According to r2SCAN, Cd2CuO8P2 (space group No. 2) has a Cu phonon band center of 216 1/cm, a Cd phonon band center of 123 1/cm, a P phonon band center of 630 1/cm and an O phonon band center of 507 1/cm.
At the r2SCAN level, CaFe2O4-type O4Sc2Sr shows a Sr phonon band center of 159 1/cm, a Sc phonon band center of 281 1/cm and an O phonon band center of 402 1/cm.
At the r2SCAN+rVV10 level, PtSe4Sn (space group No. 10) shows a Pt phonon band center of 144 1/cm, a Sn phonon band center of 138 1/cm and a Se phonon band center of 161 1/cm.
At the r2SCAN+rVV10 level, AgBaBiS3 (space group No. 11) shows an Ag phonon band center of 80 1/cm, a Ba phonon band center of 84 1/cm, a Bi phonon band center of 74 1/cm and a S phonon band center of 195 1/cm.
In the lab, LaNiO3 (R-3c) shows a Debye temperature of 465 K (rhombohedral perovskite, single crystal, calorimetric, specific heat). According to r2SCAN+U, rhombohedral LaNiO3 has an average phonon frequency of 296 1/cm, a Debye temp. (from avg. phonon frequency) of 567 K, a largest phonon band gap of 0 1/cm, an E_ZPE of 55.0 meV/atom and an isochoric specific heat capacity (298 K) of 0.420 J/g·K.
According to r2SCAN, Ag2MnS6Sb2 (space group No. 12) has an Ag phonon band center of 76 1/cm, a Mn phonon band center of 136 1/cm, a Sb phonon band center of 117 1/cm and a S phonon band center of 189 1/cm.
According to r2SCAN, Li2O3Ta (space group No. 71) has an average phonon frequency of 369 1/cm, a Debye temp. (from avg. phonon frequency) of 709 K, a largest phonon band gap of 0 1/cm, an E_ZPE of 68.7 meV/atom and an isochoric specific heat capacity (298 K) of 0.467 J/g·K.
At the r2SCAN level, BiScIrO6 (space group P-31c) shows an average phonon frequency of 334 1/cm, a Debye temp. (from avg. phonon frequency) of 640 K, a largest phonon band gap of 41 1/cm, an E_ZPE of 62.0 meV/atom and an isochoric specific heat capacity (298 K) of 0.324 J/g·K.
According to r2SCAN+U, LaMnF5 (space group C2/c) has a La phonon band center of 141 1/cm, a Mn phonon band center of 209 1/cm and a F phonon band center of 233 1/cm.
According to r2SCAN, Li3Sb2Sm (space group No. 164) has an average phonon frequency of 199 1/cm, a Debye temp. (from avg. phonon frequency) of 382 K, a largest phonon band gap of 51 1/cm, an E_ZPE of 37.1 meV/atom and an isochoric specific heat capacity (298 K) of 0.327 J/g·K.
According to r2SCAN, HfNi2Sb (space group No. 194) has a Ni phonon band center of 168 1/cm, a Hf phonon band center of 109 1/cm and a Sb phonon band center of 150 1/cm.
According to r2SCAN, ClO3SeSm (space group No. 62) has a Sm phonon band center of 134 1/cm, a Se phonon band center of 256 1/cm, a Cl phonon band center of 137 1/cm and an O phonon band center of 420 1/cm.
At the r2SCAN+U level, NiO8S2Sr (space group No. 148) shows a Sr phonon band center of 103 1/cm, a Ni phonon band center of 211 1/cm, a S phonon band center of 691 1/cm and an O phonon band center of 521 1/cm.
According to r2SCAN+rVV10, RbSn4S8 (space group C2/m) has a Rb phonon band center of 61 1/cm, a Sn phonon band center of 130 1/cm and a S phonon band center of 224 1/cm.
At the r2SCAN+rVV10 level, InK3P2 (space group No. 72) shows a K phonon band center of 107 1/cm, an In phonon band center of 116 1/cm and a P phonon band center of 205 1/cm.
According to r2SCAN+U, weberite F7InNa2Ni has a Na phonon band center of 177 1/cm, a Ni phonon band center of 248 1/cm, an In phonon band center of 179 1/cm and a F phonon band center of 288 1/cm.
At the r2SCAN level, AlCa3Na3P4 (space group No. 186) shows a Na phonon band center of 160 1/cm, a Ca phonon band center of 165 1/cm, an Al phonon band center of 308 1/cm and a P phonon band center of 225 1/cm.
According to r2SCAN+rVV10, Se4SnTe (space group No. 12) has a Sn phonon band center of 123 1/cm, a Te phonon band center of 112 1/cm and a Se phonon band center of 128 1/cm.
According to r2SCAN+rVV10, Ag2HgSe2SnTe2 (space group No. 5) has an average phonon frequency of 104 1/cm, a Debye temp. (from avg. phonon frequency) of 200 K, a largest phonon band gap of 19 1/cm, an E_ZPE of 19.4 meV/atom and an isochoric specific heat capacity (298 K) of 0.205 J/g·K.
According to r2SCAN, Ca3O6Te (space group No. 148) has a Ca phonon band center of 239 1/cm, a Te phonon band center of 258 1/cm and an O phonon band center of 432 1/cm.
At the r2SCAN level, Cu2Sb-type AlGeMn (space group No. 129) shows a Mn phonon band center of 213 1/cm, an Al phonon band center of 261 1/cm and a Ge phonon band center of 175 1/cm.
At the r2SCAN level, BaOSZn (space group No. 63) shows a Ba phonon band center of 95 1/cm, a Zn phonon band center of 176 1/cm, an O phonon band center of 320 1/cm and a S phonon band center of 231 1/cm.
According to r2SCAN, Al2O6SiZn (space group No. 15) has a Zn phonon band center of 180 1/cm, an Al phonon band center of 486 1/cm, a Si phonon band center of 606 1/cm and an O phonon band center of 505 1/cm.
According to r2SCAN, Al2SbO6 (space group P42/mnm) has an Al phonon band center of 358 1/cm, a Sb phonon band center of 199 1/cm and an O phonon band center of 483 1/cm.
At the r2SCAN level, AsInO3 (space group No. 160) shows an In phonon band center of 167 1/cm, an As phonon band center of 231 1/cm and an O phonon band center of 432 1/cm.
According to r2SCAN, Ba2IrO6Sc (space group No. 225) has an average phonon frequency of 299 1/cm, a Debye temp. (from avg. phonon frequency) of 574 K, a largest phonon band gap of 139 1/cm, an E_ZPE of 55.7 meV/atom and an isochoric specific heat capacity (298 K) of 0.337 J/g·K.
At the r2SCAN level, BCuSe2 (space group No. 12) shows a Cu phonon band center of 137 1/cm, a B phonon band center of 598 1/cm and a Se phonon band center of 154 1/cm.
At the r2SCAN level, ZnCrTiS4 (space group Imma) shows a Zn phonon band center of 149 1/cm, a Cr phonon band center of 221 1/cm, a Ti phonon band center of 207 1/cm and a S phonon band center of 268 1/cm.
According to r2SCAN, beta-Ga2O3 has a Ga phonon band center of 245 1/cm and an O phonon band center of 492 1/cm.
At the r2SCAN level, CaCu2O4 (space group No. 88) shows a Ca phonon band center of 218 1/cm, a Cu phonon band center of 282 1/cm and an O phonon band center of 460 1/cm.
At the r2SCAN+rVV10 level, La4N2STe2 (space group No. 12) shows a La phonon band center of 120 1/cm, a N phonon band center of 405 1/cm, a Te phonon band center of 89 1/cm and a S phonon band center of 216 1/cm.
At the r2SCAN+rVV10 level, MnPS3 (space group No. 162) shows a Mn phonon band center of 132 1/cm, a P phonon band center of 413 1/cm and a S phonon band center of 250 1/cm.